{"compound": "trigonal gallium aluminum nitride (Ga2AlN3)", "space_group": "#156", "method": "PBE", "mean atomic volume [Å³ per atom]": 12}
{"compound": "otavite (CdCO3)", "system": "at 12 GPa", "method": "PET-OMAD-S (machine-learned potential)", "mean atomic volume [Å³ per atom]": 10, "measured": "CdCO3 (R-3c) at ambient pressure: volume = 11.39 Å³/atom (diffraction)"}
{"compound": "trigonal intermetallic PdCuSn2", "space_group": "#164", "method": "optB86b-vdW", "mean atomic volume [Å³ per atom]": 19}
{"compound": "PbS", "space_group": "P63/mmc", "method": "PET-OMat-S (machine-learned potential)", "mean atomic volume [Å³ per atom]": 27, "measured": "PbS (Fm-3m): volume = 26.15 Å³/atom (diffraction)"}
{"compound": "antifluorite K2Te", "method": "PET-OMAD-S (machine-learned potential)", "mean atomic volume [Å³ per atom]": 44, "measured": "volume = 46.50 Å³/atom (diffraction)"}
{"compound": "cubic Cs2TeI6", "space_group": "#225", "system": "at 1.5 GPa", "method": "MACE-MPA-0 (machine-learned potential)", "mean atomic volume [Å³ per atom]": 44}
{"compound": "indium nitride (InN)", "system": "at 10 GPa", "method": "PBEsol+D3(BJ)", "mean atomic volume [Å³ per atom]": 15, "measured": "InN (P63mc) at ambient pressure: volume = 15.39 Å³/atom (diffraction)"}
{"compound": "Nb", "method": "MACE-MPA-0 (machine-learned potential)", "mean atomic volume [Å³ per atom]": 18, "measured": "volume = 18.56 Å³/atom (diffraction)"}
{"compound": "CsCl-type RhAl", "method": "LDA", "mean atomic volume [Å³ per atom]": 13}
{"compound": "tetragonal Zn2SeTe", "space_group": "#115", "system": "ε_[001] = +2%, uniaxial", "method": "PET-MAD-S 1.6 (machine-learned potential)", "mean atomic volume [Å³ per atom]": 26}
{"compound": "tiemannite (HgSe)", "method": "r2SCAN+D3(BJ)", "mean atomic volume [Å³ per atom]": 29, "measured": "volume = 28.07 Å³/atom (diffraction)"}
{"compound": "TiAl", "space_group": "I41/amd", "method": "r2SCAN", "mean atomic volume [Å³ per atom]": 16}
{"compound": "ZnTe", "space_group": "F-43m", "system": "-1% biaxial strain in the (110) plane", "method": "MACE-MPA-0 (machine-learned potential)", "mean atomic volume [Å³ per atom]": 30, "measured": "unstrained ZnTe (F-43m): volume = 28.22 Å³/atom (diffraction)"}
{"compound": "Ti2CSn MAX phase", "space_group": "P63/mmc", "method": "PBEsol", "mean atomic volume [Å³ per atom]": 15}
{"compound": "antifluorite Rh2P", "method": "SevenNet-0 (machine-learned potential)", "mean atomic volume [Å³ per atom]": 14, "measured": "volume = 13.85 Å³/atom (diffraction)"}
{"compound": "tetragonal hafnium vanadium titanium nitride (Hf2VTiN4)", "space_group": "#139", "method": "PET-OMat-S (machine-learned potential)", "remark": "not the ground state", "mean atomic volume [Å³ per atom]": 11}
{"compound": "titanium nitride (TiN)", "system": "ε_[111] = +2.4%, uniaxial", "method": "r2SCAN", "mean atomic volume [Å³ per atom]": 10, "measured": "unstrained TiN (Fm-3m): volume = 9.49 Å³/atom (diffraction)"}
{"compound": "rock-salt SrS", "system": "+4.5% (111) biaxial strain", "method": "r2SCAN", "mean atomic volume [Å³ per atom]": 29, "measured": "unstrained SrS (Fm-3m): volume = 27.27 Å³/atom (diffraction)"}
{"compound": "V", "space_group": "Im-3m", "system": "at 8 GPa", "method": "MEAM (force field)", "mean atomic volume [Å³ per atom]": 13, "measured": "V (Im-3m) at ambient pressure: volume = 13.94 Å³/atom (diffraction)"}
{"compound": "antifluorite Li2Se", "space_group": "Fm-3m", "system": "+1% biaxial strain in the (001) plane", "method": "LDA", "mean atomic volume [Å³ per atom]": 17, "measured": "unstrained Li2Se (Fm-3m): volume = 18.05 Å³/atom (diffraction)"}
{"compound": "fergusonite LaNbO4", "method": "SevenNet-0 (machine-learned potential)", "remark": "doubtful", "mean atomic volume [Å³ per atom]": 15, "measured": "volume = 13.85 Å³/atom (diffraction)"}
{"compound": "omega-Ti", "method": "PBEsol", "mean atomic volume [Å³ per atom]": 16, "measured": "Ti (P63/mmc): volume = 17.66 Å³/atom (diffraction)"}
{"compound": "hexagonal GeSiC2", "space_group": "#187", "system": "ε_[1-100] = -3%, uniaxial", "method": "PBE+D3(BJ)", "mean atomic volume [Å³ per atom]": 14}
{"compound": "cubic zinc mercury telluride (ZnHg3Te4)", "space_group": "#215", "method": "PBEsol", "mean atomic volume [Å³ per atom]": 33}
{"compound": "cubic Rb", "space_group": "#229", "method": "LDA", "mean atomic volume [Å³ per atom]": 77, "measured": "volume = 88.14 Å³/atom (77 K, diffraction)"}
{"compound": "cubic antiperovskite MgCNi3", "system": "-2.4% (001) biaxial strain", "method": "PET-OMat-S (machine-learned potential)", "mean atomic volume [Å³ per atom]": 11}
{"compound": "trigonal strontium gallium tin hydride (SrGaSnH)", "space_group": "#156", "system": "+1.6% (0001) biaxial strain", "method": "PBE", "mean atomic volume [Å³ per atom]": 23, "measured": "unstrained SrGaSnH (P3m1): volume = 22.59 Å³/atom (diffraction)"}
{"compound": "rock-salt ScSe", "space_group": "Fm-3m", "method": "RPBE", "mean atomic volume [Å³ per atom]": 21, "measured": "volume = 20.09 Å³/atom (diffraction)"}
{"compound": "hexagonal cadmium sulfide (CdS)", "space_group": "#194", "method": "PET-OMAD-S (machine-learned potential)", "mean atomic volume [Å³ per atom]": 20, "measured": "CdS (F-43m): volume = 24.81 Å³/atom (diffraction)"}
{"compound": "orthorhombic SnGe3O8", "space_group": "#71", "method": "PBEsol+D3(BJ)", "mean atomic volume [Å³ per atom]": 10}
{"compound": "tetragonal zirconium oxide (ZrO2)", "space_group": "#137", "system": "+1% (001) biaxial strain", "method": "rigid-ion Morse (force field)", "remark": "doubtful", "mean atomic volume [Å³ per atom]": 11, "measured": "unstrained ZrO2 (P42/nmc): volume = 11.13 Å³/atom (diffraction)"}
{"compound": "trigonal HfSiC2", "space_group": "#156", "method": "PET-OMat-S (machine-learned potential)", "mean atomic volume [Å³ per atom]": 13}